Benchmark for C9H10O4 (P-1)

Volume. Calculations give 8.5 Å³/atom with r²SCAN+rVV10. Measurements give 8.94 Å³/atom (100 K, diffraction).